Simulation summary

MACE-MPA-0 (machine-learned potential) run on CsTiO₆Cl [P312] finished: energy of formation = -1.0 eV per atom
PET-OMat-S (machine-learned potential) run on TaNb3CN [Cm] finished: volume = 14 Å³ per atom
rigid-ion Morse (force field) run on Zn₂SiO₄ [I4̄2m] finished: bulk modulus = 112 GPa
r²SCAN+D3(BJ) run on MgO [I4/m] (remark: without LO-TO splitting) finished: top optical phonon = 692 cm⁻¹ [experimental value: MgO (rocksalt, Fm-3m): highest zone-centre phonon 396.5 cm⁻¹ (single crystal, 295 K, infrared reflectance)]
GGA-PBEsol run on Sc₂B₂O₄SeS [Cm] (remark: without LO-TO splitting) finished: top optical phonon = 1489 cm⁻¹
GGA-PBEsol run on MgSc₂O₄ [R3m] (remark: without LO-TO splitting) finished: top optical phonon = 668 cm⁻¹
PET-OMAD-S (machine-learned potential) run on MgPd₂Sb [Fm3̄m] finished: bulk modulus = 115 GPa
r²SCAN+rVV10 run on PdTeSe [P21/c], +1.6% uniaxial strain along [010] finished: longest distance from Se to its first shell of neighbours = 2.878 Å, mean transverse strain = -0.855 %
HSE06 run on PbSi₃Ge₄ [R3m] finished: volume = 24 Å³ per atom
GGA-PBEsol run on Li₄AgCl₅ [R3m] finished: elastic constant C13 = 20.33 GPa, elastic constant C33 = 44.83 GPa, elastic constant C44 = 5.89 GPa, Poisson's ratio (Hill average) = 0.385, longitudinal speed of sound in a polycrystal = 3.752 km/s, transverse speed of sound in a polycrystal = 1.621 km/s
rVV10 run on Al₂SeSCl₂ [P1̄] finished: bulk modulus = 20 GPa
GGA-PBEsol run on Ti2TaNbN4 [I4/mmm] finished: bulk modulus = 325 GPa
r²SCAN run on AgCuCl₆ [P312] finished: lowest optical phonon at the zone centre (negative if imaginary) = 76.23 cm⁻¹
r²SCAN run on ZrTiMo₂Si₂ [P4mm] finished: density of states within about 0.2 eV of the Fermi level = 0.600 states/eV per atom
PET-OMat-S (machine-learned potential) run on KHBr₂ [R3̄m] finished: shear modulus (Hill average) = 1.78 GPa, Young's modulus (Hill average) = 5.04 GPa, elastic constant C11 = 11.04 GPa, elastic constant C12 = 7.24 GPa, elastic constant C13 = 8.18 GPa, elastic constant C33 = 19.04 GPa
HSE06 run on ScIrGa₂ [Cmcm], +3% [010] uniaxial strain, lateral dimensions fixed finished: density of states within about 0.2 eV of the Fermi level = 0.482 states/eV per atom, energy relative to the unstrained cell = 9.757 meV/atom, uniaxial stress, positive in tension = 5.904 GPa
GGA-PBEsol run on BeZn₃SeTe₃ [R3m] (remark: without LO-TO splitting) finished: top optical phonon = 475 cm⁻¹
PET-OMat-S (machine-learned potential) run on ScFeGa5 [P4/mmm] finished: lowest optical phonon at the zone centre (negative if imaginary) = 90.88 cm⁻¹
HSE06 run on LiMgLaPd₂ [I4̄m2], +0.8% strain applied along the [100] axis finished: lowest optical phonon at the zone centre (negative if imaginary) = 79.81 cm⁻¹
r²SCAN run on BiSbIn2O6 [R3] finished: energy of formation = -1.5 eV per atom
PET-MAD-S 1.6+D3(BJ) (machine-learned potential) run on Al5N2P3 [R3m] (remark: without LO-TO splitting) finished: top optical phonon = 754 cm⁻¹
HISS+SOC run on LaRu₂Ge₂N [Fmmm] finished: calculated band gap = 0.0 eV
r²SCAN run on Li2RaPbSe4 [I-42m] finished: volume = 29 Å³ per atom
rev-vdW-DF2 run on IrRh₂Al₄ [Cmmm] finished: energy of formation = -0.9 eV per atom